| Compound | Space group | Functional | Formation energy [eV per atom] | observed |
|---|---|---|---|---|
| PdScTe | Pnma | DFT (r2SCAN) | -0.9 | - |
| half-Heusler HfPdSn | F-43m | DFT (r2SCAN) | -0.8 | - |
| kawazulite (Bi2Te2Se) | - | rev-vdW-DF2 | -0.3 | formation enthalpy = -102 kJ/mol (at 298 K, by electromotive force measurements) |
| HgSnS | P21/m | r2SCAN+rVV10 | -0.3 | - |
| Ca2CuTeO6 | P21/c | r2SCAN+U | -2.1 | - |
| Sc2SeS2 | Immm | hybrid DFT (HSE06) | -2.1 | - |
| Tl11Nb3O12(TeO3) | R3 | hybrid DFT (HSE06) | -1.4 | - |
| LaY7O12 | C2/c | hybrid DFT (HSE06) | -3.7 | - |
| Cs3Cu5O4 | C2/m | DFT (r2SCAN) | -0.9 | - |
| NiMn2GeO6 | R3 | r2SCAN+U | -1.8 | - |
| tricalcium arsenate | P2_1/c | DFT (r2SCAN) | -2.5 | Ca3(AsO4)2 (R3c): formation enthalpy = -3298.7 kJ/mol (single crystal, 298 K) |
| Ba2PbTaO6 | R-3 | DFT (LDA) | -2.8 | - |
| MnOsAl3 | I4mm | DFT (r2SCAN) | -0.4 | - |
| ZrTi3B8 | P6/mmm | DFT (r2SCAN) | -1.1 | - |
| RbErMgBr6 | P312 | r2SCAN+rVV10 | -2.0 | - |
| SiPF7 | P2_13 | DFT (r2SCAN) | -3.0 | - |
| Zn2InPS2 | P3m1 | r2SCAN+rVV10 | -0.7 | - |
| ZrSn3O8 | P2 | DFT (r2SCAN) | -2.3 | - |
| half-Heusler NaMgP | F-43m | DFT (r2SCAN) | -0.7 | - |
| Rb4La2BiSbF16 | P1 | DFT (r2SCAN) | -3.4 | - |
| PrBiHf2O7 | Cc | DFT (r2SCAN) | -3.2 | - |
| PtPHSe | Pc | DFT (r2SCAN) | -0.4 | - |
| Sr4Mg3Zn5N8 | P3m1 | r2SCANh | -0.6 | - |
| delafossite CuRhO2 | R-3m | DFT (PBEsol) | -0.7 | - |